First-principles data

Calculations on alpha-CF4 in #15 (under 4 GPa) with r2SCAN+D3(BJ) yield an electron effective mass of 0.65 m_0.
With r2SCAN+D3(BJ)+SOC, we obtain for beta-O in #166 (under 1 GPa) a total magnetic moment per atom of 1.00 μB per atom.
With r2SCAN+D3(BJ), we obtain for C2N4O4S3 in #15 (ε_biax = -2% in the (001) plane) a computed E_g (direct) of 1.864 eV.
With DFT-HSE06, we obtain for Ba3Sc2Cu2O5S2 in #139 (ε_biax = -1% in the (110) plane) a computed E_g (direct) of 2.964 eV. As measured, unstrained Ba3Sc2Cu2O5S2 (I4/mmm) has a band gap of 3.24 eV (powder, diffuse reflectance).
With DFT-r2SCAN, we obtain for CoPd7 in Fm-3m (on the lattice of CoFe7) a density of states within about 0.2 eV of the Fermi energy of 0.922 states/eV per atom, a spin polarization near E_F of -40.08 %, a G_VRH of 139.4 GPa, an isotropic Young's modulus in the Voigt–Reuss–Hill (VRH) scheme of 381.4 GPa, a second-order elastic constant C11 of 580.7 GPa and a second-order elastic constant C12 of 431.4 GPa.
With r2SCAN+D4, we obtain for Cs2UO2Cl4 in C2/m (+2.25% biaxial strain in the (001) plane, other dimensions held) (remark: without LO-TO splitting) an ω_max(Γ) of 911 cm^-1. When unstrained Cs2UO2Cl4 (C2/m) is measured, the highest zone-centre phonon is 922 cm⁻¹ (infrared spectroscopy).
With DFT-r2SCAN, we obtain for Nb2CoIrNi8 in P-4m2 (-0.8% uniaxial strain along [100]) a density of states within about 0.4 eV of the Fermi energy of 0.741 states/eV per atom, a spin polarization near E_F of -22.71 % and a largest local magnetic moment (spin contribution) of 1.820 μB.
With DFT-PBEsol, we obtain for Mo2AuSe4 in #227 (remark: not the ground state) a density of states within about 0.4 eV of the Fermi energy of 0.859 states/eV per atom, a spin polarization near E_F of 32.05 % and a largest local magnetic moment (spin contribution) of 1.359 μB.